With r2SCAN+rVV10, we obtain for GaLaMg2MnP4 in Cm, #8 a maximum magnetic moment on an individual atom of 3.93 μB, a magnetization of 0.00 T and a FM stabilisation energy against the most favourable competing order of -154 meV per magnetic atom.
Calculations on FeBr2 (iron(II) bromide) in Pbcn, #60 with r2SCAN+U+rVV10 yield a maximum magnetic moment on an individual atom of 3.62 μB, a magnetization of 0.00 T and a FM stabilisation energy against the most favourable competing order of -31 meV per magnetic atom. When FeBr2 (P-3m1) is measured, the ordered moment is 4.2 μB (for Fe, 4.2 K) and the saturation moment per atom is 1.416 μB (in a saturating field, 4.2 K, magnetization above the metamagnetic transition at 3.15 T).
Calculations on Ta2Mn3Fe in Cmcm with DFT-r2SCAN yield a maximum magnetic moment on an individual atom of 2.25 μB, a magnetization of 0.25 T, a spin polarization ratio at the Fermi energy (absolute value) of 30 % and a FM stabilisation energy against the most favourable competing order of -36 meV per magnetic atom.
With DFT-r2SCAN, we obtain for IrO5Ru2 in Pmn21, #31 a maximum magnetic moment on an individual atom of 0.73 μB.
Calculations on Co3In in P4/nmm with DFT-r2SCAN yield a maximum magnetic moment on an individual atom of 1.95 μB and a spin polarization ratio at the Fermi energy (absolute value) of 41 %.
Calculations on FeHf2InO6 in P-1, #2 with r2SCAN+U yield a maximum magnetic moment on an individual atom of 3.46 μB, a magnetization of 0.00 T and a FM stabilisation energy against the most favourable competing order of -1 meV per magnetic atom.
With r2SCAN+rVV10, we obtain for Ti3S4F in P1 a maximum magnetic moment on an individual atom of 0.73 μB, a magnetization of 0.02 T and a spin polarization ratio at the Fermi energy (absolute value) of 9 %.
Calculations on NbSn3Te5 in P1, #1 with r2SCAN+rVV10 (remark: the magnetic order is undecided) yield a maximum magnetic moment on an individual atom of 0.56 μB, a magnetization of 0.04 T, a spin polarization ratio at the Fermi energy (absolute value) of 34 % and a FM stabilisation energy against the most favourable competing order of 0.0 meV per magnetic atom.
With DFT-r2SCAN, we obtain for GeSc2 in I4/mmm, #139 a maximum magnetic moment on an individual atom of 0.21 μB, a magnetization of 0.11 T, a spin polarization ratio at the Fermi energy (absolute value) of 44 % and a FM stabilisation energy against the most favourable competing order of 5 meV per magnetic atom.
With DFT-r2SCAN, we obtain for Ti2Co3RhIn2 in Pn-3m a maximum magnetic moment on an individual atom of 1.52 μB, a magnetization of 0.00 T, a spin polarization ratio at the Fermi energy (absolute value) of 0.00 % and a FM stabilisation energy against the most favourable competing order of -71 meV per magnetic atom.
Calculations on Ba2CuN3Zr in Cmcm, #63 with DFT-r2SCAN (remark: the magnetic order is undecided) yield a maximum magnetic moment on an individual atom of 0.05 μB, a magnetization of 0.01 T and a spin polarization ratio at the Fermi energy (absolute value) of 20 %.
Calculations on BaFeInO4 in Pc, #7 with r2SCAN+U yield a maximum magnetic moment on an individual atom of 3.70 μB, a magnetization of 0.00 T and a FM stabilisation energy against the most favourable competing order of -88.3 meV per magnetic atom.
Calculations on Sc4Ni2In3Si in P2/m with DFT-r2SCAN (remark: the magnetic order is undecided) yield a maximum magnetic moment on an individual atom of 0.28 μB, a magnetization of 0.01 T, a spin polarization ratio at the Fermi energy (absolute value) of 2 % and a FM stabilisation energy against the most favourable competing order of 0.0 meV per magnetic atom.
Calculations on Cr3CoGa2 in P4/mmm with BEEF-vdW yield a maximum magnetic moment on an individual atom of 2.05 μB, a magnetization of 0.38 T and a spin polarization ratio at the Fermi energy (absolute value) of 48 %.
Calculations on Fe2Se3 (iron(III) selenide) in Imm2, #44 with DFT-r2SCAN yield a maximum magnetic moment on an individual atom of 3.39 μB, a magnetization of 0.00 T and a FM stabilisation energy against the most favourable competing order of -508 meV per magnetic atom.
With r2SCANh, we obtain for LiMnO2 (lithium manganese(III) oxide) in I41/a, #88 a maximum magnetic moment on an individual atom of 3.27 μB, a magnetization of 0.00 T and a FM stabilisation energy against the most favourable competing order of -31 meV per magnetic atom. In experiments on LiMnO2 (Pmmn), the ordered moment is 3.69 μB (for Mn, at 11 K, by neutron diffraction, on a powder).